Calculated properties

wurtzite CdTe (P63mc), (11-20) surface, 13.8 Å film
functional: optB88-vdW
electron affinity χ: 4.22 eV
experiment: CdTe (F-43m): electron affinity = 4.28 eV

BiSi₂NbO₈(100) surface (#119), 6.8 Å thick layer
functional: r2SCAN
electron affinity χ: 4.40 eV

SnGeSeTe (#26), free-standing 2D crystal, layer count 1
functional: LDA
remark: doubtful
electron affinity χ: 3.77 eV

NbVO5 (Cm), (010) surface, 9.2 Å film
functional: PBE0+D3(BJ)-ATM
electron affinity χ: 4.20 eV

PbSe (#63), free-standing 2D crystal, 4 ML
functional: rev-vdW-DF2
electron affinity χ: 3.74 eV
experiment: PbSe (Fm-3m): electron affinity = 4.2 eV

antifluorite Rb₂Se(111) surface, 4.6 Å thick layer
functional: r2SCAN+rVV10
electron affinity χ: 1.04 eV

InAlO₃(100) surface (#12), 12.6 Å thick layer
functional: PBEsol
electron affinity χ: 4.15 eV

3R-MoSe₂ (#160), free-standing 2D crystal, layer count 1
functional: HSE06@PBE
remark: doubtful: the step to a band edge, which was taken from another method's bands, may not hold here
electron affinity χ: 3.35 eV

AlBN2 (Pmc21), (010) surface, 10.1 Å film
functional: r2SCAN
electron affinity χ: 2.84 eV

Ga2NP (P3m1), (11-20) surface, 3.6 Å film
functional: PBE
electron affinity χ: 3.15 eV

HfTiN₂Cl₂ (#11), free-standing 2D crystal, layer count 1
functional: vdW-DF-cx
electron affinity χ: 5.30 eV

CdBr₂, point defect Au_Cd in a sheet, site fraction 1/12
functional: HSE06
electron affinity χ: 5.54 eV

InP, (110) film, about 8 Å thick, with N for the outermost P
functional: PBEsol
electron affinity χ: 4.64 eV

argutite (GeO₂), (100) surface, 6.6 Å thick layer
functional: PBE
electron affinity χ: 5.95 eV

SiGe(001) surface (#12), d_slab = 13.4 Å, hydrogen termination
functional: PBE0@PBE
electron affinity χ: 3.14 eV

Sn₂STe(112̄0) surface (#166), 4.3 Å thick layer
functional: HSE06
electron affinity χ: 3.50 eV

MgZnO₂(112̄0) surface (#156), 8.2 Å thick layer
functional: PBEsol
electron affinity χ: 3.65 eV

Ge₂N₂O(010) surface (#36), 5.8 Å thick layer
functional: WC
electron affinity χ: 4.75 eV

Ge₂Bi₃SbTe₈ (#6), free-standing 2D crystal, layer count 1
functional: LDA
electron affinity χ: 4.43 eV

Pb₅S₄Se(010) surface (#71), 11.9 Å thick layer
functional: revTPSS
electron affinity χ: 3.22 eV

rock-salt BaO(110) surface, 11.9 Å thick layer
functional: PBEsol
electron affinity χ: 1.07 eV
experiment: BaO (Fm-3m): electron affinity = 1 eV

PtSeS, free-standing 2D crystal
functional: PBE
electron affinity χ: 4.42 eV

SrCaTi₂O₆(100) surface (#121), 8.1 Å thick layer
functional: PBEsol
electron affinity χ: 3.72 eV

A-type Y2O3 (P-3m1), (0001) surface, 11.8 Å film
functional: HSE06@PBE
electron affinity χ: 1.82 eV
experiment: Y2O3 (Ia-3): electron affinity = 1.84 eV

9R-ZnS(112̄0) surface, 7.5 Å thick layer
functional: PBE
electron affinity χ: 3.30 eV
experiment: ZnS (phase not stated): electron affinity = 3.9 eV (300 K)

rhombohedral Sb(0001) surface, 3.7 Å thick layer
functional: PBE
electron affinity χ: 4.14 eV

Si₃C₂Ge(100) surface (#5), 9.9 Å thick layer
functional: HSE06@PBE
electron affinity χ: 4.47 eV

InS (#194), free-standing 2D crystal, layer count 1
functional: PBE0@PBE
electron affinity χ: 3.92 eV

ZnSiSb₂(112̄0) surface (#156), 8.6 Å thick layer
functional: LDA
electron affinity χ: 4.54 eV

B1 LiCl(001) surface, 10.2 Å thick layer
functional: HSE06@PBE
electron affinity χ: 0.94 eV

Ca₃S₂Se(112̄0) surface (#187), 6.0 Å thick layer
functional: LDA
electron affinity χ: 2.91 eV

CdSnO3, (0001) film, about 15 Å thick (on the ordered crystal's own axes), with Sr for the outermost Cd
functional: WC
electron affinity χ: 1.53 eV